{"formula": "V2CSe2", "sg": "R-3m", "case": "on the lattice of Nb2CSe2", "xc": "rVV10", "density of states within about 0.2 eV of the Fermi level [states/eV per atom]": 0.474}
{"formula": "ordered Si0.125Ge0.875", "sg": "P-4m2", "case": "at 2 GPa", "xc": "r2SCAN meta-GGA", "volume [Å³ per atom]": 21.9}
{"formula": "2H-BaNiO3", "sg": "P63/mmc", "case": "+0.75% biaxial strain in the (10-10) plane", "xc": "HSE06 hybrid DFT", "computed smallest direct gap [eV]": 3.194}
{"formula": "wakefieldite (YVO4)", "case": "-3% biaxial strain in the (001) plane", "experimental value": "unstrained YVO4 (I41/amd): static permittivity 11.03 (polycrystal, microwave TE01δ resonator)", "xc": "GGA-PBEsol", "static permittivity": 11.8}